DFT results

zircon-type ytterbium orthovanadate, (110) surface, 9.9-Å-thick slab by MS-PBEl (remark: 4f levels left out; 4f moments left out) → calculated Eg (direct) 2.968 eV; vs experimental value: YbVO4 (I41/amd): optical gap 3.79 eV (at an unstated temperature, by optical absorption, on a single crystal)
intermetallic TiPtGa (space group P6₃/mmc, hexagonal) by r²SCAN+rVV10 (remark: doubtful: it includes the strain energy of another functional's geometry) → formation energy per atom -0.91 eV/atom